Simulation summary

Fe<sub>4</sub>ZrSr (space group #216), at 4 GPa by PBE → largest on-site spin moment 2.224 μB
CrN (space group I4/mmm), -0.5% biaxial strain in the (001) plane by PBEsol → largest on-site spin moment 2.105 μB, strain energy 1.046 meV/atom, mean in-plane normal stress in the tension-positive convention -3.514 GPa [expt.: unstrained CrN (orthorhombic, Pnma): ordered moment = 2.4 μB (for Cr)]
IrCaBa<sub>2</sub>O<sub>6</sub> (space group #225) by PW91 (remark: not the ground state) → largest on-site spin moment 1.368 μB
MnNi (space group #123), +1.5% uniaxial strain along [001] by PBE → largest on-site spin moment 2.780 μB
ZnMnNa<sub>2</sub>Sb<sub>2</sub> (space group #115), +2% biaxial strain in the (001) plane by PBE → largest on-site spin moment 3.838 μB, strain energy 3.566 meV/atom, mean in-plane normal stress in the tension-positive convention 1.166 GPa
GaPd<sub>12</sub>V<sub>3</sub> (space group #187) by PBE → largest on-site spin moment 1.170 μB
Pb<sub>2</sub>In<sub>6</sub>RhEu<sub>2</sub> (space group #123) by PBE+U → largest on-site spin moment 6.730 μB
FeNaF<sub>3</sub> (space group #63) by r2SCAN → largest on-site spin moment 3.716 μB [expt.: FeNaF3 (Pnma): ordered moment = 4.242 μB (for Fe, powder neutron diffraction)]
cubic Sr2NiWO6 (space group Fm-3m) by WC+U → largest on-site spin moment 1.753 μB [expt.: Sr2NiWO6 (I4/m): ordered moment = 1.9 μB (for Ni, give or take 0.2, at 1.5 K, by neutron diffraction, on a powder)]
VHfO<sub>4</sub> (space group #115), on the lattice of HfSnO4 by PBE → largest on-site spin moment 1.055 μB
InGdN<sub>2</sub> (space group #166), +3% biaxial strain in the (0001) plane by r2SCAN → largest on-site spin moment 6.752 μB
CrBO3 (space group R-3c) by LDA → largest on-site spin moment 3.003 μB